Computed values

With DFT (LDA), we obtain for iridium oxide (space group P42/mnm, No. 136) a DOS near EF (about ±0.4 eV) of 0.461 states/eV per atom.

Calculations on the V_Zr^0 defect in ordered Hf0.5Zr0.5Se2 (space group P-3m1, No. 164) (supercell size: 36 atoms, reference: pure elements) with SevenNet-0+D3(BJ) (machine-learned potential) yield a formation energy of 6.45 eV.

Calculations on ordered In0.75Ga0.25N (space group C2/m, No. 12) with PET-OMat-S (machine-learned potential) yield a V/N of 12.3 A^3/atom.

With PET-OMat-S (machine-learned potential), we obtain for the (010) surface of NbVAs4 (space group Cm) (6.7 Å film) a specific surface energy of 1.36 J/m².

With DFT-PBE, we obtain for Nb substituting for Ti (site 3 of 3) in Be4HfTi3Si4 (space group P2/m) (1 in 6) a DOS near EF (about ±0.4 eV) of 0.268 states/eV per atom.

With DFT-PBE, we obtain for MnGaGe (space group P4/nmm) a lattice parameter along the a axis of 3.943 Å, a lattice parameter c of 5.874 Å, a ρ_calc of 7.176 g/cc, an average nearest-neighbour interatomic distance of 2.530 Å and a minimum interatomic distance of 2.518 Å. Experimentally, it has a = 3.966, c = 5.885 Å.

With PBE+D3(BJ), we obtain for HfSn2Se6 (space group C2/m, No. 12) a ΔEf of -0.65 eV atom⁻¹.

Calculations on the F_i^0 defect in Ga7As3Sb4 (space group P1, No. 1) (simulation box of 28 atoms) with DFT-PBEsol yield a calculated HOMO-LUMO energy gap ΔEHL of 0.000 eV.

With PBE+D3(BJ), we obtain for the As_Te defect (site 1 of 4) in Ga3Te2Se (space group Cm, No. 8) (25% As-doped) a lattice parameter along the a axis of 16.31 Å, a b lattice parameter of 4.003 Å, a lattice parameter c of 9.967 Å, an average distance from the impurity site to the 3 nearest atoms of 2.475 Å and a relative variation of the volume per atom of -5.620 %.

With DFT-PBEsol, we obtain for the (010) facet of ordered Si0.5Ge0.5 (space group Cm, No. 8) (7.9-Å-thick slab passivated with hydrogen) a calculated minimum vertical band gap of 1.059 eV.

With DFT (LDA), we obtain for a free-standing 2D crystal of rhombohedral chromium(III) chloride (space group R-3, No. 148) (thickness of 2 layers) a calculated bandgap of 1.47 eV. In the lab, CrCl3 (2D monolayer of edge-sharing CrCl6 octahedra, R-3) shows a band gap of 2.68 eV (monolayer, film, 4.3 K, scanning tunnelling spectroscopy).

Calculations on the V_Ge^0 defect in a sheet of germanium diselenide (supercell size: 36 atoms, chemical potential limit: Se-rich) with PET-MAD-S 1.6 (machine-learned potential) yield a formation energy of 2.14 eV.

With SevenNet-l3i5 (machine-learned potential), we obtain for AgPb4 (space group Ccce, No. 68) (remark: doubtful: it relaxed to a cell whose proportions differ from the given one's by over 8%) a maximum phonon frequency at Γ (simulation cell) of 93.96 1/cm.

Calculations on ordered Cs1.5Rb2.5PbCl6 (space group R32, No. 155) with PET-MAD-S 1.6+D3(BJ) (machine-learned potential) yield a ΔEf of -2.10 eV atom⁻¹.

With DFT (LDA), we obtain for the (110) facet of W2Mo (space group Cmme, No. 67) (3.8 Å thick layer) a work function Φ of 4.49 eV.

With PBE0@PBE, we obtain for a free-standing 2D crystal of ordered Sn0.5Ge0.5S0.5Se0.5 (space group P21/m, No. 11) (layer count 1) a CBM depth below vacuum of 3.31 eV.

With PET-OMat-S (machine-learned potential), we obtain for the (110) facet of PtHgSn (space group F-43m, No. 216) (4.5 Å thick layer) a specific surface energy of 0.61 J/m².

Calculations on the (110) surface of HfZrN2 (space group P4/mmm) (9.0 Å film) with PW91 yield a work function Φ of 2.14 eV.

With SevenNet-0 (machine-learned potential), we obtain for the (010) facet of titanium orthosilicate (space group Pmn21, No. 31) (9.0 Å thick layer) a specific surface energy of 0.55 J/m².

Calculations on the Cu_Hf defect in hafnium oxide (space group P42/nmc, No. 137) (1/8 substitution) with PET-OMat-S (machine-learned potential) yield a substitution energy of 11.80 eV.

Calculations on S substituting for Cl (site 2 of 3) in Li5AgCl6 (space group P-3m1) (1 in 24) with DFT-PBE yield a net spin magnetic moment per cell of 1 μB and a highest spin magnetic moment among all atomic sites of 0.306 μB.

With MACE-MPA-0 (machine-learned potential), we obtain for Sr2TiSnO6 (space group Fm-3m, No. 225) a ΔEf of -2.82 eV atom⁻¹.

With Stillinger-Weber (force field), we obtain for the (11-20) facet of CdZn2S2Se (space group P3m1, No. 156) (7.9 Å thick layer) a specific surface energy of 0.94 J/m².

Calculations on the (11-20) facet of CdMnSeTe (space group R3m, No. 160) (8.7 Å thick layer) with DFT-PBE (remark: not the ground state) yield a magnetic moment per atom of 1.25 μB/atom.

With DFT-r2SCAN, we obtain for the Li_Ga defect in A15 Mo3Ga (1/8 substitution) a lattice parameter along the a axis of 4.939 Å, an average distance from the impurity site to the 12 nearest atoms of 2.743 Å and a relative variation of the volume per atom of -0.426 %.

With DFT-PBEsol, we obtain for the B_Si defect (site 4 of 4) in MoSi4C5 (space group P3m1, No. 156) (1/16 substitution) a substitution energy of 1.37 eV.

With DFT-r2SCAN, we obtain for the (110) facet of sodium chloride (8.0 Å thick layer) an ionization potential (IP) of 6.67 eV. In the lab, NaCl (Fm-3m) shows an ionisation energy of 8.54 eV (photoelectric threshold).

With DFT-PBEsol, we obtain for HfZrTiN3 (space group P3m1, No. 156) a lattice parameter along the a axis of 3.136 Å and a lattice parameter c of 7.640 Å.

With DFT-PBEsol, we obtain for TaWMo (space group Fmm2, No. 42) a ΔEf of -0.08 eV atom⁻¹.

With PET-OMat-S (machine-learned potential), we obtain for the (100) surface of Ga3NAs2 (space group I-4m2) (3.8 Å film) a specific surface energy of 0.35 J/m².

With DFT-PBE, we obtain for the (110) surface of NbMnN (space group I41md) (4.5 Å film) a specific surface energy of 1.88 J/m².

With HSE06+D3(BJ), we obtain for the (110) surface of zinc-blende InAs (space group F-43m) (6.6 Å film) a calculated minimum vertical band gap of 1.433 eV. In the lab, bulk InAs (zinc blende, F-43m) shows a band gap of 0.36 eV.